Calculated properties

Calculations on Ba3SrSbBr5 (Imm2) with DFT (PBEsol) yield a static dielectric constant ε_0 of 9.4.

With DFT (r2SCAN), we obtain for Ba2SrPbTeS3 (Pm) a static dielectric constant ε_0 of 17.5.

With DFT (r2SCAN), we obtain for monoclinic cesium potassium silver phosphide (Cs₃KAg₂P₂) (Pm) (remark: doubtful) a static dielectric constant ε_0 of 12.0.

Calculations on BaSrBi2S5 (Cm) with DFT (PBEsol) yield a static dielectric constant ε_0 of 38.0.

Calculations on cubic barium scandium bismuth oxide (Ba₂ScBiO₆) (Fm3̄m) with DFT (PBEsol) yield a static dielectric constant ε_0 of 32.8.

Calculations on antifluorite Li₂Te with DFT (PBEsol) yield a static dielectric constant ε_0 of 8.3.

Calculations on orthorhombic Zn₂Cd₂S₃Se (Cmm2) (uniaxial [010] strain of +3.6%) with DFT (PBEsol) (remark: doubtful) yield a static dielectric constant ε_0 of 10.2.

With DFT (PBEsol), we obtain for Ra2LaSbO6 (R-3) (+1.5% uniaxial strain along [11-20]) a static dielectric constant ε_0 of 26.2.

Calculations on monoclinic Li₃NaB₂F₁₀ (C2/m) with DFT (r2SCAN) yield a static dielectric constant ε_0 of 6.4.

With DFT (PBEsol), we obtain for rhombohedral Al₂SrB₂O₇ (R32) a static dielectric constant ε_0 of 5.5.

Calculations on tetragonal ZnSr₂Te₂F₂ (P4̄m2) (+1.2% (100) biaxial strain) with DFT (r2SCAN) yield a static dielectric constant ε_0 of 12.3.

With DFT (PBEsol), we obtain for monoclinic SiGeO₄ (Cc) (+0.8% (001) biaxial strain) a static dielectric constant ε_0 of 4.6.

Calculations on RbKCaH4 (I4mm) with DFT (r2SCAN) yield a static dielectric constant ε_0 of 10.8.

With r²SCAN+D4, we obtain for alpha-B (R-3m) (+1.2% biaxial strain in the (0001) plane) a static dielectric constant ε_0 of 9.2. When unstrained B (phase not stated) is measured, the static permittivity is 12 (approximate).

Calculations on CaSnS3 (Pnma) with DFT (r2SCAN) (remark: doubtful) yield a static dielectric constant ε_0 of 28.8.

With DFT (PBEsol), we obtain for monoclinic CdSrH₂O₂F₂ (Pm) a static dielectric constant ε_0 of 8.5.

Calculations on monoclinic cesium scandium aluminum telluride (Cs₂ScAlTe₄) (C2) with DFT (PBEsol) yield a static dielectric constant ε_0 of 8.6.

With DFT (r2SCAN), we obtain for orthorhombic BaSeBr (Immm) (uniaxial [010] strain of -3%) a static dielectric constant ε_0 of 7.0.

With DFT (PBEsol), we obtain for tetragonal Ga₄CO₄ (I4̄) (uniaxial [110] strain of +0.5%) a static dielectric constant ε_0 of 8.3.

With DFT (r2SCAN), we obtain for tetragonal CdRb₂F₂Br₂ (I4/mmm) (using the Rb₂CdF₂Cl₂ cell parameters) a static dielectric constant ε_0 of 5.7.

With DFT-LDA, we obtain for B1 CaO (under uniaxial strain of +1.6% in the [110] direction, other dimensions fixed) a static dielectric constant ε_0 of 15.6. When unstrained CaO (Fm-3m) is measured, the static permittivity is 11.8 (283 K, dielectric measurement at 2 MHz).

With DFT (PBEsol), we obtain for Ga2AlBSb4 (I-42m) (remark: doubtful) a static dielectric constant ε_0 of 16.8.

With r²SCAN+D3(BJ)-ATM, we obtain for tetragonal strontium calcium oxide (SrCaO₂) (I4₁/amd) (uniaxial [110] strain of -1.5%) a static dielectric constant ε_0 of 18.3.

Calculations on cubic barium zirconium titanium oxide (Ba₂ZrTiO₆) (Fm3̄m) (uniaxial [111] strain of +1.5%) with DFT (PBEsol) (remark: doubtful: two programs disagree under PBEsol) yield a static dielectric constant ε_0 of 145.4.

Calculations on cubic potassium lithium aluminum hydride (K₂LiAlH₆) (Fm3̄m) (under 3 GPa) with DFT-LDA yield a static dielectric constant ε_0 of 7.7.

Calculations on triclinic AuAsS₂ (P1̄) with DFT (r2SCAN) yield a static dielectric constant ε_0 of 25.5.

With DFT (r2SCAN), we obtain for triclinic Ga₄Se₃S₅ (P1) (+2.4% (001) biaxial strain) a static dielectric constant ε_0 of 9.4.

With r²SCAN+D3(BJ), we obtain for rhombohedral scandium gallium aluminum nitride (Sc₂Ga₂AlN₅) (R3m) a static dielectric constant ε_0 of 37.9.

With DFT (PBEsol), we obtain for cubic lead zinc sulfide (PbZn₃S₄) (P4̄3m) a static dielectric constant ε_0 of 11.0.

Calculations on monoclinic Ba₂CN₂BrI (Cm) with SOGGA yield a static dielectric constant ε_0 of 9.6.

Calculations on Ga2AlB2N5 (R3m) with DFT (PBEsol) yield a static dielectric constant ε_0 of 11.4.

Calculations on tetragonal lithium thallium gallium telluride (Li₂TlGaTe₄) (I4̄) (uniaxial [001] strain of -2%) with DFT (r2SCAN) yield a static dielectric constant ε_0 of 11.5.